First-principles data

formula & symmetry & system & measured & functional & remark & volume [Å³/atom] \\
\hline
PtAg & Pmmn, #59 & - & - & HSE06 & doubtful & 16.2 \\
CsRbGeBr$_{4}$ & I4mm, #107 & (110) in-plane biaxial strain of -1% & - & r2SCAN & - & 37.5 \\
BaIrRhB$_{2}$ & F222, #22 & - & - & optB88-vdW & - & 17.6 \\
Ca$_{2}$Mg$_{4}$PdPt$_{3}$ & Amm2, #38 & - & - & PET-OMat-S (machine-learned potential) & - & 21.1 \\
PdAu$_{2}$InSb & P3m1, #156 & - & - & HISS & doubtful: it relaxed to a cell whose proportions differ from the given one's by over 8% & 20.6 \\
rutile stannic oxide & P4$_{2}$/mnm, #136 & - & volume 11.92 Å³/atom (diffraction) & r2SCAN & - & 12.1 \\
PdIr$_{7}$Si$_{4}$ & I-42m, #121 & - & - & WC & - & 14.8 \\
TaPt2 & Cmcm & - & volume 15.90 Å³/atom (diffraction) & HSE06 & - & 16.0 \\
KNaAg2C4N4 & P2/m & - & - & PBE0 & - & 21.8 \\
LaRuIn$_{5}$ & P4/mmm, #123 & - & - & r2SCAN & - & 24.2 \\
CdAgPO4 & I-4 & - & - & MACE-MPA-0 (machine-learned potential) & - & 16.7 \\
IrPtGe & F-43m, #216 & - & - & PET-OMat-S (machine-learned potential) & - & 16.4 \\
orthorhombic PtSi & Pnma & -1% uniaxial strain along [001] & unstrained PtSi (Pnma): volume 14.79 Å³/atom (diffraction) & PBEsol & - & 14.8 \\
Heusler Co$_{2}$MnGa & - & (111) in-plane biaxial strain of +2% & - & HSE06 & doubtful & 14.0 \\
AlBAs$_{2}$ & P-4m2, #115 & - & - & optB88-vdW & - & 18.6 \\
MgLuScIn & F-43m, #216 & - & - & PET-OMAD-S (machine-learned potential) & - & 23.0 \\